trigonal Ga2InYO6 in P-3m1, no. 164, biaxially strained by -3% in the (0001) plane / DFT (PBEsol) / volume: 11.6 Å³/atom
cubic Pt2Y2O7 in Fd-3m, no. 227 / DFT (LDA) / density: 8.891 g/cm³ / mean distance to the nearest neighbour: 2.046 Å / lattice constant a: 10.05 Å / mean distance from the Pt site to its 6 nearest neighbours: 1.997 Å
cubic PbAg2 in Fm-3m, no. 225 / PET-OMat-S (machine-learned potential) / formation energy: 0.26 eV/atom
monoclinic gadolinium aluminate in C2/m, no. 12 / DFT (PBE) / volume: 12.4 Å³/atom; vs experimental value: GdAlO3 (Pnma): volume = 10.38 Å³/atom (295 K, diffraction)
rhombohedral PdGeO2 in R-3m, no. 166 / vdW-DF-cx / density of states within about 0.2 eV of the Fermi level: 0.620 states/eV per atom / mean Fermi velocity: 2.472 10⁵ m/s
ScTaNb2Mn2 in Imm2 / SevenNet-0 (machine-learned potential) / lowest optical phonon at the zone centre (negative if imaginary): -40.97 cm⁻¹
WMoS2Te2 in P-6m2, +1.6% biaxial strain in the (0001) plane / rVV10 / energy relative to the unstrained cell: 6.004 meV/atom / mean in-plane stress, positive in tension: 2.766 GPa
cubic BaCl2 in Fm-3m / DFT (r2SCAN) / volume: 32.9 Å³/atom; vs experimental value: volume = 32.95 Å³/atom (diffraction)